DFT results

| Compound | Space group | Case | Functional | Remark | Formation enthalpy [eV/atom] | experiment |
|---|---|---|---|---|---|---|
| ellisite (Tl3AsS3) | - | - | r2SCAN meta-GGA | - | -0.40 | - |
| A15 Nb3Sn | Pm-3n | - | DFT (PBE) | - | -0.18 | NbSn0.3333 (alloy, Pm-3n): formation enthalpy = -21.59 kJ/mol (298 K, Knudsen effusion mass spectrometry at high temperature) |
| ordered Si3Ge0.5Sn1.5C | Cm, #8 | - | r2SCAN meta-GGA | - | 0.39 | - |
| ordered Ga0.8Al0.2As | I-4, #82 | - | PBE+D4 | doubtful: it includes the strain energy of another functional's geometry | -0.33 | - |
| zinc-blende SiGe | F-43m | - | vdW-DF-cx | - | 0.03 | - |
| Ag3In2BiO6 | C2/m, #12 | - | MACE-MPA-0 (machine-learned potential) | - | -1.09 | - |
| RuCoNi2PtAl5 | Amm2, #38 | - | DFT (PBE) | - | -0.72 | - |
| ordered Sn0.5Si0.5C | P3m1, #156 | - | DFT (PBE) | - | 0.42 | - |
| Nb3V2N5 | Amm2, #38 | - | DFT (PBEsol) | - | -1.32 | - |
| ordered La2Hf1.5Ti0.5O7 | R-3m, #166 | - | DFT (PBEsol) | - | -3.62 | - |
| ScGaAlN3 | P3m1, #156 | - | DFT (PBEsol) | doubtful: it includes the strain energy of another functional's geometry | -1.16 | - |
| Sn3S2Se4 | R3, #146 | - | PET-OMat-S+D3(BJ) (machine-learned potential) | - | -0.43 | - |
| MgAu2TiGe2 | R3m, #160 | - | DFT (PBEsol) | - | -0.37 | - |
| TaReS4 | Pm | sheet, 1 layer | PBE+D3(BJ) | - | -0.93 | - |
| zinc-blende ZnO | - | - | DFT-LDA | doubtful: it includes the strain energy of another functional's geometry | -1.69 | ZnO (hexagonal, P63mc): formation enthalpy = -348 kJ/mol (293 K) |
| ordered In0.5Ga0.5Bi | R-3m, #166 | - | r2SCAN meta-GGA | doubtful: it includes the strain energy of another functional's geometry | 0.10 | - |